Calculated properties

monoclinic ordered Mg0.625Zn0.375O in Pm | GGA-PBEsol | V/N: 12 A^3/atom
triclinic Sn2Hg3Cs2S8 in P-1 | GGA-PBEsol | V/N: 29 A^3/atom
orthorhombic CuNiCoAl in Pmmm | GGA-PBEsol | V/N: 11 A^3/atom
orthorhombic GaHg2AgSe2S2 in Fmm2 | GGA-PBEsol | V/N: 25 A^3/atom
orthorhombic Sn2VHfO8 in Immm | PBEsol+U | V/N: 12 A^3/atom
orthorhombic germanium monosulfide in Pnma | r²SCAN+rVV10 | V/N: 21 A^3/atom; vs measured: volume 20.48 Å³/atom (diffraction)
monoclinic VNb3O8 in Pm | r²SCAN | V/N: 12 A^3/atom
tetragonal ZnRh2Mo in P4/mmm | DFT-LDA | V/N: 13 A^3/atom
Ca2CuFeO3S in P4/nmm | r²SCAN | V/N: 14 A^3/atom
orthorhombic RuCs2F2I3Br in Fmm2 | GGA-PBEsol | V/N: 36 A^3/atom
trigonal ordered Cs0.5K0.5ZnAs in P-3m1 | PET-MAD-S 1.6 (machine-learned potential) | V/N: 28 A^3/atom
tetragonal Mg3Si2 in P4_32_12 | GGA-PBEsol | V/N: 19 A^3/atom
monoclinic VTa2O6 in C2/m | HSE | V/N: 13 A^3/atom; vs measured: VTa2O6 (P42/mnm): volume 11.05 Å³/atom (diffraction)
monoclinic RuTa2Si2 in C2/m | r²SCAN | V/N: 15 A^3/atom
orthorhombic Cd2TlRbK2Si2S8 in P222 | SevenNet-l3i5+D3(BJ) (machine-learned potential) | V/N: 24 A^3/atom
rhombohedral ordered CoSe1.75S0.25 in R3 | GGA-PBEsol | V/N: 15 A^3/atom
tetragonal Ga5CuTi4 in P4/m | PET-OMat-S (machine-learned potential) | V/N: 15 A^3/atom
tetragonal InAu2Lu2 in P4/mbm | PET-OMat-S (machine-learned potential) | V/N: 23 A^3/atom
monoclinic Cd2P3I in C2/c | PET-OMat-S+D3(BJ) (machine-learned potential) | V/N: 23 A^3/atom; vs measured: Cd2P3I (Cc): volume 23.74 Å³/atom (diffraction)
tetragonal ordered Hf0.5Zr0.25Ti0.25PdGe2 in I4mm | SevenNet-0 (machine-learned potential) | V/N: 17 A^3/atom
rhombohedral SnAu2Sb in R-3m | r²SCAN | V/N: 23 A^3/atom
tetragonal BaCsTeF in P4/nmm | r²SCAN | V/N: 35 A^3/atom
tetragonal ZnMg2CaN in P4/mmm | PET-MAD-S 1.6 (machine-learned potential) | V/N: 18 A^3/atom
Sc4Co3Cu in P4/mmm | PET-OMat-S (machine-learned potential) | V/N: 16 A^3/atom